First-principles data

[LDA] A15 Mo3Si: shear modulus (isotropic average) = 141 GPa, polycrystalline Young's modulus E = 363 GPa, polycrystalline Poisson's ratio ν = 0.284, stiffness matrix element C11 = 520 GPa, stiffness matrix element C12 = 160 GPa, stiffness matrix element C13 = 160 GPa [lab value: Young's modulus = 295 GPa (A15), C11 = 505 GPa (single crystal, nanoindentation)]
[HSE06+D3] LaPO4 in P21/c: shear modulus (isotropic average) = 57.4 GPa, polycrystalline Young's modulus E = 149 GPa, polycrystalline Poisson's ratio ν = 0.296, stiffness matrix element C11 = 265 GPa, stiffness matrix element C12 = 74.6 GPa, stiffness matrix element C13 = 71.6 GPa [lab value: shear modulus = 58 GPa (polycrystal), Young's modulus = 133 GPa (polycrystal), Poisson's ratio = 0.28 (monazite)]
[r2SCAN] layered perovskite Sr2RuO4 in I4/mmm: shear modulus (isotropic average) = 78.1 GPa, polycrystalline Young's modulus E = 199 GPa, polycrystalline Poisson's ratio ν = 0.274, stiffness matrix element C11 = 314 GPa, stiffness matrix element C12 = 63.0 GPa, stiffness matrix element C13 = 79.4 GPa [lab value: shear modulus = 66.79 GPa (single crystal, 295 K), C11 = 232 GPa (single crystal, 300 K, resonant ultrasound spectroscopy), C12 = 106 GPa (single crystal, 300 K, resonant ultrasound spectroscopy), C13 = 85 GPa (tetragonal layered perovskite, single crystal, 4 K, resonant ultrasound spectroscopy)]
[BLYP] Ni3V2O8 in Cmce: shear modulus (isotropic average) = 59.9 GPa, polycrystalline Young's modulus E = 154 GPa, polycrystalline Poisson's ratio ν = 0.287, stiffness matrix element C11 = 188 GPa, stiffness matrix element C12 = 73.6 GPa, stiffness matrix element C13 = 83.0 GPa
[BEEF-vdW] InAs: shear modulus (isotropic average) = 24.3 GPa, polycrystalline Young's modulus E = 61.7 GPa, polycrystalline Poisson's ratio ν = 0.272, stiffness matrix element C11 = 66.4 GPa, stiffness matrix element C12 = 34.4 GPa, stiffness matrix element C13 = 34.4 GPa [lab value: shear modulus = 30.5 GPa (isotropic average), Young's modulus = 74 GPa, Poisson's ratio = 0.282 (isotropic average of measured elastic constants), C11 = 83.4 GPa (cubic, single crystal, 298 K), C12 = 45.3 GPa (cubic ZnS structure)]
[r2SCAN] hcp Lu: shear modulus (isotropic average) = 36.1 GPa, polycrystalline Young's modulus E = 86.5 GPa, stiffness matrix element C11 = 98.3 GPa, stiffness matrix element C12 = 33.1 GPa, stiffness matrix element C13 = 16.5 GPa, stiffness matrix element C44 = 35.6 GPa [lab value: shear modulus = 27.2 GPa (hcp), Young's modulus = 68.6 GPa, C11 = 86.2 GPa (single crystal), C12 = 32 GPa (single crystal), C13 = 28 GPa (hcp, single crystal, 300 K), C44 = 26.8 GPa (single crystal)]
[PBE] karrooite (MgTi2O5): shear modulus (isotropic average) = 71.4 GPa, polycrystalline Young's modulus E = 187 GPa, polycrystalline Poisson's ratio ν = 0.306, stiffness matrix element C11 = 298 GPa, stiffness matrix element C12 = 144 GPa, stiffness matrix element C13 = 103 GPa [lab value: Young's modulus = 250 GPa (298 K)]
[r²SCAN+D4] α-AgGaO2: shear modulus (isotropic average) = 48.6 GPa, polycrystalline Young's modulus E = 133 GPa, polycrystalline Poisson's ratio ν = 0.365, stiffness matrix element C11 = 267 GPa, stiffness matrix element C12 = 96.4 GPa, stiffness matrix element C13 = 81.8 GPa
[SCAN] hcp Cd in P63/mmc: shear modulus (isotropic average) = 24.9 GPa, polycrystalline Young's modulus E = 64.5 GPa, polycrystalline Poisson's ratio ν = 0.296, stiffness matrix element C11 = 136 GPa, stiffness matrix element C12 = 50.4 GPa, stiffness matrix element C13 = 36.8 GPa [lab value: shear modulus = 24.5 GPa (293 K), Young's modulus = 56 GPa, Poisson's ratio = 0.3 (hexagonal, polycrystal), C11 = 116 GPa (hexagonal, single crystal, 298 K), C12 = 39.5 GPa (hexagonal, single crystal, 300 K), C13 = 40.53 GPa (single crystal, 300 K)]
[r2SCAN] 211 MAX phase V2AlC: shear modulus (isotropic average) = 139 GPa, polycrystalline Young's modulus E = 333 GPa, polycrystalline Poisson's ratio ν = 0.202, stiffness matrix element C11 = 354 GPa, stiffness matrix element C12 = 87.5 GPa, stiffness matrix element C13 = 111 GPa [lab value: shear modulus = 116 GPa, Young's modulus = 283 GPa (211 MAX phase), Poisson's ratio = 0.2 (211 MAX phase)]
[revTPSS] lillianite Pb3Bi2S6: shear modulus (isotropic average) = 21.2 GPa, polycrystalline Young's modulus E = 55.9 GPa, polycrystalline Poisson's ratio ν = 0.320, stiffness matrix element C11 = 90.6 GPa, stiffness matrix element C12 = 40.1 GPa, stiffness matrix element C13 = 31.5 GPa
[BLYP] skutterudite CoAs3 in Im-3: shear modulus (isotropic average) = 74.2 GPa, polycrystalline Young's modulus E = 176 GPa, polycrystalline Poisson's ratio ν = 0.185, stiffness matrix element C11 = 204 GPa, stiffness matrix element C12 = 37.4 GPa, stiffness matrix element C13 = 37.4 GPa